{"formula": "Ag5F4Cl", "sg": "I4/m", "xc": "PET-MAD-S 1.6 (machine-learned potential)", "volume [Å3/atom]": 15.8}
{"formula": "Ti4CdSb", "sg": "P-6m2", "xc": "PBEsol", "volume [Å3/atom]": 17.4}
{"formula": "TaCu2Al5", "sg": "I4/mmm", "case": "at 6 GPa", "xc": "HSE06", "volume [Å3/atom]": 14.0}
{"formula": "plutonium(III) oxysulfide", "sg": "P-3m1", "case": "+0.8% uniaxial strain along [0001]", "observed": "unstrained Pu2O2S (P-3m1): volume 18.13 Å³/atom (diffraction)", "xc": "MACE-MPA-0 (machine-learned potential)", "volume [Å3/atom]": 17.4}
{"formula": "SrIrNiBiSb", "sg": "P4/nmm", "xc": "r2SCAN", "volume [Å3/atom]": 22.0}
{"formula": "Cd2ZnS2Te", "sg": "P3m1", "case": "-1.5% uniaxial strain along [1-100]", "xc": "PBEsol", "volume [Å3/atom]": 25.7}
{"formula": "Ga6NP4As", "sg": "P3m1", "xc": "BEEF-vdW", "volume [Å3/atom]": 20.0}
{"formula": "titanium(IV) oxide-II", "sg": "Pbcn", "observed": "TiO2 (P42/mnm): volume 10.39 Å³/atom (300 K, diffraction)", "xc": "HSE06", "volume [Å3/atom]": 10.1}
{"formula": "ordered TiWS0.5Se3.5", "sg": "P3m1", "xc": "GFN1-xTB (tight binding)", "remark": "doubtful: it relaxed to a cell whose proportions differ from the given one's by over 8%", "volume [Å3/atom]": 18.5}
{"formula": "Zn4MnSe4Te", "sg": "I-4", "xc": "r2SCAN", "volume [Å3/atom]": 24.3}
{"formula": "YSc2Ge4", "sg": "Immm", "xc": "r2SCAN", "volume [Å3/atom]": 20.0}
{"formula": "Zr2MnRh", "sg": "Immm", "xc": "PBEsol", "volume [Å3/atom]": 16.4}
{"formula": "HfTiSi", "sg": "P4/nmm", "xc": "r2SCAN", "volume [Å3/atom]": 17.7}
{"formula": "Nb3SeS", "sg": "Cmcm", "xc": "r²SCAN+D3(BJ)", "volume [Å3/atom]": 18.5}
{"formula": "TaTiCo2", "sg": "Pmmm", "case": "Pmmm order", "xc": "EAM (force field)", "volume [Å3/atom]": 14.2}
{"formula": "ordered Rb1.5Na0.5AuBi", "sg": "Pm", "xc": "HSE06", "volume [Å3/atom]": 37.2}
{"formula": "Ba3ScCo2O9", "sg": "P-3m1", "xc": "r2SCAN", "volume [Å3/atom]": 12.7}
{"formula": "CuSn", "sg": "I4/mmm", "observed": "CuSn (P63/mmc): volume 19.33 Å³/atom (diffraction)", "xc": "r2SCAN", "volume [Å3/atom]": 19.2}
{"formula": "WVO4", "sg": "I41md", "case": "+1.5% uniaxial strain along [100]", "xc": "PBEsol", "volume [Å3/atom]": 10.4}
{"formula": "ScZrP2", "sg": "R-3m", "case": "+2.4% uniaxial strain along [0001]", "xc": "PBEsol", "volume [Å3/atom]": 18.1}
{"formula": "Ba2BiBr", "sg": "R-3m", "xc": "PET-OMat-S (machine-learned potential)", "volume [Å3/atom]": 44.9}
{"formula": "MgCd2ZnTe4", "sg": "R3m", "case": "-1.5% biaxial strain in the (0001) plane", "xc": "PET-OMAD-S (machine-learned potential)", "volume [Å3/atom]": 31.8}
{"formula": "GeSb2Se4", "sg": "I-4m2", "xc": "optB88-vdW", "volume [Å3/atom]": 27.7}
{"formula": "Ti2NbN3", "sg": "Immm", "case": "-1% biaxial strain in the (010) plane", "xc": "PBEsol", "volume [Å3/atom]": 9.6}